Ni2PdRuB2 [No. 42]
functional: DFT (PBEsol)
calculated bandgap energy: 0.00 eV

TaVO5 [Pmc21], +4.5% biaxial strain in the (001) plane, other dimensions held
functional: DFT-LDA
calculated bandgap energy: 1.34 eV

chalcopyrite magnesium silicon arsenide
functional: HSEsol
calculated bandgap energy: 1.75 eV
measured: optical gap 1.83 eV (at an unstated temperature)

Sn4SSe3 [C2/m], -2.4% uniaxial strain along [001], other dimensions held
functional: DFT-LDA
calculated bandgap energy: 0.00 eV
measured: unstrained Sn4SSe3 (alloy, Pnma): band gap 0.99 eV (77 K)

PdRuP [No. 216]
functional: hybrid DFT (HSE06)
calculated bandgap energy: 0.00 eV

Al6Ga2Mn [No. 189]
functional: SCAN
calculated bandgap energy: 0.00 eV

InFeSc3 [No. 221], on the lattice of La3FeIn
functional: DFT (PBEsol)
calculated bandgap energy: 0.00 eV

AgYO2 [No. 194]
functional: mTASK
calculated bandgap energy: 3.84 eV

HHgOF [No. 31]
functional: hybrid DFT (HSE06)
calculated bandgap energy: 1.78 eV

CuPtO2 [No. 10]
functional: DFT (r2SCAN)
calculated bandgap energy: 0.16 eV

Sn2Ge3Se5 [R-3m]
functional: optB88-vdW
calculated bandgap energy: 0.00 eV
measured: Sn0.40Ge0.60Se (Pnma): band gap 1.05 eV (nanostructure, diffuse reflectance)

ordered KCaAs0.25P0.75 [No. 107]
functional: hybrid DFT (HSE06)
calculated bandgap energy: 2.29 eV

CuNi5 [No. 187], -0.75% biaxial strain in the (0001) plane
functional: vdW-DF2
calculated bandgap energy: 0.00 eV

Sr2CuGaO3S [P4/nmm], +5.4% shear strain between [001] and [110]
functional: hybrid DFT (HSE06)
calculated bandgap energy: 2.02 eV
measured: unstrained Sr2CuGaO3S (P4/nmm): band gap 2.43 eV (powder, diffuse reflectance)

Ti4PbZnN2 [No. 187], +0.8% biaxial strain in the (0001) plane
functional: hybrid DFT (HSE06)
calculated bandgap energy: 0.00 eV

Mg2BaP2O8 [No. 147], -3% biaxial strain in the (0001) plane, other dimensions held
functional: DFT (PBEsol)
calculated bandgap energy: 5.11 eV

ZrB12 [Fm-3m]
functional: hybrid DFT (HSE06)
calculated bandgap energy: 0.00 eV
measured: band gap 0 eV (a metal, no gap)

ordered ZnGe0.5Si0.5N2 [No. 121]
functional: hybrid DFT (HSE06)
calculated bandgap energy: 3.23 eV

Cu2B2S3Se [Pc], -3% uniaxial strain along [100]
functional: HLE16
calculated bandgap energy: 2.70 eV

ordered YSc1.5Ga0.5N3 [No. 6]
functional: LAK
calculated bandgap energy: 0.94 eV

rhombohedral double perovskite TaBiBa2O6, at 4 GPa
functional: DD-RSH-CAM
calculated bandgap energy: 4.09 eV
measured: TaBiBa2O6 (R-3): band gap 3.2 eV (film, 40 nm, optical absorption)

CrNb2Ti2N5 [No. 160]
functional: HISS
calculated bandgap energy: 0.00 eV

silicon diselenide [No. 164], +2.25% biaxial strain in the (0001) plane, other dimensions held
functional: M06-SX
calculated bandgap energy: 1.39 eV
measured: unstrained SiSe2 (phase not stated): band gap 2.4 eV

Ge3S2Te4 [P3m1], at 1 GPa
functional: hybrid DFT (HSE06)
calculated bandgap energy: 0.00 eV